DFT results

Q: What does DFT-PBEsol give for Pd2 V1 (Immm, No. 71) (remark: without LO-TO splitting)?
A: The highest phonon wavenumber at q = 0 (without LO–TO splitting) is 231 cm-1.

Task: estimate the DFT-r2SCAN result for Au1 Cl1 Rb2 (Cmcm, No. 63) ([010] axis strained uniaxially by -1.2%) (remark: without LO-TO splitting).
Answer: highest phonon wavenumber at q = 0 (without LO–TO splitting) 157 cm-1

Task: estimate the rVV10 result for Ge3 S6 Sb2 (R3m, No. 160) (remark: without LO-TO splitting).
Answer: highest phonon wavenumber at q = 0 (without LO–TO splitting) 293 cm-1

Q: What does DFT-PBEsol give for D019 YMg3 (remark: without LO-TO splitting)?
A: The highest phonon wavenumber at q = 0 (without LO–TO splitting) is 254 cm-1.

Q: What does PET-OMat-S (machine-learned potential) give for C2 Mg1 Mn1 O6 (R-3, No. 148) (-0.5% equibiaxial strain in (10-10)) (remark: without LO-TO splitting)?
A: The highest phonon wavenumber at q = 0 (without LO–TO splitting) is 1410 cm-1.

Q: What does PET-OMAD-S (machine-learned potential) give for Fe1 H6 Sr2 (Fm-3m, No. 225) (remark: without LO-TO splitting)?
A: The highest phonon wavenumber at q = 0 (without LO–TO splitting) is 1658 cm-1.

Task: estimate the PET-OMat-S (machine-learned potential) result for Ga7 N2 P3 Sb2 (R3m, No. 160) (remark: without LO-TO splitting).
Answer: highest phonon wavenumber at q = 0 (without LO–TO splitting) 570 cm-1

Q: What does MACE-MPA-0 (machine-learned potential) give for Zr2AuC (R-3m) (remark: without LO-TO splitting)?
A: The highest phonon wavenumber at q = 0 (without LO–TO splitting) is 454 cm-1.

Task: estimate the DFT-PBEsol result for Cs2MoO2S2 (C2/c) (-1.2% biaxial strain in the (001) plane) (remark: without LO-TO splitting).
Answer: highest phonon wavenumber at q = 0 (without LO–TO splitting) 871 cm-1

Task: estimate the rVV10 result for As1 I1 Mg1 Zn1 (R-3m, No. 166) (remark: without LO-TO splitting).
Answer: highest phonon wavenumber at q = 0 (without LO–TO splitting) 269 cm-1

Task: estimate the PET-MAD-S 1.6 (machine-learned potential) result for Y3Li2Ag (P4/mmm) (remark: without LO-TO splitting).
Answer: highest phonon wavenumber at q = 0 (without LO–TO splitting) 338 cm-1

In the lab, InSe (R3m) shows a highest zone-centre phonon of 227 cm⁻¹ (gamma (layered), Raman).
Task: estimate the vdW-DF2 result for gamma-indium monoselenide (remark: without LO-TO splitting).
Answer: highest phonon wavenumber at q = 0 (without LO–TO splitting) 195 cm-1

Q: What does PET-OMAD-S (machine-learned potential) give for N2 V1 Y1 (R-3m, No. 166) (remark: without LO-TO splitting)?
A: The highest phonon wavenumber at q = 0 (without LO–TO splitting) is 620 cm-1.

Task: estimate the DFT (LDA) result for ordered Cd0.5Mg0.5Se (P4/mmm, No. 123) (at the lattice parameters of CdMgS2) (remark: without LO-TO splitting).
Answer: highest phonon wavenumber at q = 0 (without LO–TO splitting) 269 cm-1

Task: estimate the DFT (LDA) result for α-titanium ([11-20] axis strained uniaxially by -0.5%) (remark: without LO-TO splitting).
Answer: highest phonon wavenumber at q = 0 (without LO–TO splitting) 209 cm-1

Task: estimate the DFT-HSE06 result for ordered Mg0.6Zn0.4Te (I-4m2, No. 119) (at the lattice parameters of Cd3Zn2Te5) (remark: without LO-TO splitting).
Answer: highest phonon wavenumber at q = 0 (without LO–TO splitting) 289 cm-1

Task: estimate the MACE-MPA-0+D3(BJ) (machine-learned potential) result for Bi2OS2 (P4/nmm) (+3% biaxial strain in the (110) plane) (remark: without LO-TO splitting).
Answer: highest phonon wavenumber at q = 0 (without LO–TO splitting) 497 cm-1

Q: What does DFT-r2SCAN give for Al1 Cd1 Li1 S3 (Cm, No. 8) (remark: without LO-TO splitting)?
A: The highest phonon wavenumber at q = 0 (without LO–TO splitting) is 477 cm-1.

Task: estimate the PET-OMat-S (machine-learned potential) result for Pd2 Pt1 (Cmcm, No. 63) (uniaxial ε_[001] = -4.5%, ε_⊥ = 0) (remark: without LO-TO splitting).
Answer: highest phonon wavenumber at q = 0 (without LO–TO splitting) 233 cm-1

Q: What does DFT-r2SCAN give for KGaH4 (F-43m) (remark: without LO-TO splitting)?
A: The highest phonon wavenumber at q = 0 (without LO–TO splitting) is 1885 cm-1.

Q: What does DFT-PBEsol give for Sn3SiGe4 (Amm2) (remark: without LO-TO splitting)?
A: The highest phonon wavenumber at q = 0 (without LO–TO splitting) is 332 cm-1.

Task: estimate the DFT-PBEsol result for Bi2 Pb1 Zn1 (I-42d, No. 122) (remark: without LO-TO splitting).
Answer: highest phonon wavenumber at q = 0 (without LO–TO splitting) 171 cm-1

Q: What does PET-OMat-S (machine-learned potential) give for PtRhCu2 (Cmmm) (remark: without LO-TO splitting)?
A: The highest phonon wavenumber at q = 0 (without LO–TO splitting) is 244 cm-1.

Task: estimate the MACE-MPA-0 (machine-learned potential) result for Al1 Co2 Ir1 Pt2 (P4mm, No. 99) (remark: without LO-TO splitting).
Answer: highest phonon wavenumber at q = 0 (without LO–TO splitting) 276 cm-1